Q: What does r²SCAN+rVV10 give for Ni2VTe3 (space group P21/m)?
A: The maximum atomic magnetic moment μ$_{max}$ is 1.23 Bohr magnetons, the spontaneous magnetization is 0.00 T and the magnitude of the spin polarization at the Fermi level is 0.00 %.

Task: estimate the r²SCANh result for Ti7Nb(CO3)16 (space group P-1) (remark: the magnetic order is undecided).
Answer: maximum atomic magnetic moment μ$_{max}$ 0.39 Bohr magnetons and spontaneous magnetization 0.01 T

When MnGeN2 (Pna21) is measured, the ordered moment is 3.5 μB (for Mn, 298 K).
Task: estimate the r2SCAN result for MnGeN2 (space group Pna21).
Answer: maximum atomic magnetic moment μ$_{max}$ 3.86 Bohr magnetons, spontaneous magnetization 0.00 T and energy by which FM order is favored over the best competing order -224 meV per magnetic atom

Task: estimate the r2SCAN result for Sr2PaO4 (space group Pbam).
Answer: maximum atomic magnetic moment μ$_{max}$ 0.66 Bohr magnetons, spontaneous magnetization 0.00 T and energy by which FM order is favored over the best competing order -5 meV per magnetic atom

Q: What does r2SCAN give for Mn$_3$Co$_4$Ga (space group No. 229)?
A: The maximum atomic magnetic moment μ$_{max}$ is 3.01 Bohr magnetons, the spontaneous magnetization is 1.54 T, the magnitude of the spin polarization at the Fermi level is 74 % and the energy by which FM order is favored over the best competing order is 46 meV per magnetic atom.

Q: What does r²SCAN+U give for Ca15Cu16VO32 (space group Fmm2) (remark: the magnetic order is undecided)?
A: The maximum atomic magnetic moment μ$_{max}$ is 1.50 Bohr magnetons, the spontaneous magnetization is 0.03 T and the magnitude of the spin polarization at the Fermi level is 0.00 %.

Task: estimate the r2SCAN result for Sr$_7$In$_3$O$_2$ (space group No. 139).
Answer: maximum atomic magnetic moment μ$_{max}$ 0.44 Bohr magnetons, spontaneous magnetization 0.00 T, magnitude of the spin polarization at the Fermi level 0.00 % and energy by which FM order is favored over the best competing order -30 meV per magnetic atom

Q: What does r2SCAN give for Sr$_{24}$ZnIr$_7$O$_{48}$ (space group No. 2) (remark: the magnetic order is undecided)?
A: The maximum atomic magnetic moment μ$_{max}$ is 1.15 Bohr magnetons, the spontaneous magnetization is 0.05 T and the energy by which FM order is favored over the best competing order is -22 meV per magnetic atom.

Task: estimate the r2SCAN result for Mo$_4$Cr (space group No. 87).
Answer: maximum atomic magnetic moment μ$_{max}$ 1.53 Bohr magnetons, spontaneous magnetization 0.00 T, magnitude of the spin polarization at the Fermi level 0.00 % and energy by which FM order is favored over the best competing order -65 meV per magnetic atom

Task: estimate the r2SCAN result for ScV2O4 (space group I41/amd).
Answer: maximum atomic magnetic moment μ$_{max}$ 1.80 Bohr magnetons, spontaneous magnetization 0.00 T, magnitude of the spin polarization at the Fermi level 0.00 % and energy by which FM order is favored over the best competing order -115 meV per magnetic atom

Q: What does r2SCAN give for VCo$_2$Ga$_4$ (space group No. 166)?
A: The maximum atomic magnetic moment μ$_{max}$ is 1.20 Bohr magnetons, the spontaneous magnetization is 0.00 T, the magnitude of the spin polarization at the Fermi level is 0.00 % and the energy by which FM order is favored over the best competing order is -37 meV per magnetic atom.

Q: What does HSE06+D3 give for YbAG (Yb$_3$Al$_5$O$_{12}$) (remark: the magnetic order is undecided)?
A: The maximum atomic magnetic moment μ$_{max}$ is 0.98 Bohr magnetons, the spontaneous magnetization is 0.00 T and the energy by which FM order is favored over the best competing order is 0.0 meV per magnetic atom.

Task: estimate the r2SCAN result for Sc4Sb3 (space group I-43d).
Answer: maximum atomic magnetic moment μ$_{max}$ 0.48 Bohr magnetons, spontaneous magnetization 0.21 T, magnitude of the spin polarization at the Fermi level 32 % and energy by which FM order is favored over the best competing order 23 meV per magnetic atom

Q: What does PBEsol give for FeCo$_7$ (space group No. 229) (remark: the magnetic order is undecided)?
A: The maximum atomic magnetic moment μ$_{max}$ is 2.62 Bohr magnetons, the spontaneous magnetization is 2.00 T and the magnitude of the spin polarization at the Fermi level is 79 %.

Q: What does r2SCAN give for Be$_{31}$CrO$_{32}$ (space group No. 8) (remark: the magnetic order is undecided)?
A: The maximum atomic magnetic moment μ$_{max}$ is 2.90 Bohr magnetons, the spontaneous magnetization is 0.10 T and the energy by which FM order is favored over the best competing order is 0.0 meV per magnetic atom.

Measurements on Mn3Sn2 (Pnma) find an ordered moment of 2.3 μB (powder, for Mn, neutron diffraction at low temperature).
Q: What does r2SCAN give for Mn3Sn2 (space group Pnma) (remark: the magnetic order is undecided)?
A: The maximum atomic magnetic moment μ$_{max}$ is 3.72 Bohr magnetons, the spontaneous magnetization is 1.34 T, the magnitude of the spin polarization at the Fermi level is 51 % and the energy by which FM order is favored over the best competing order is 2 meV per magnetic atom.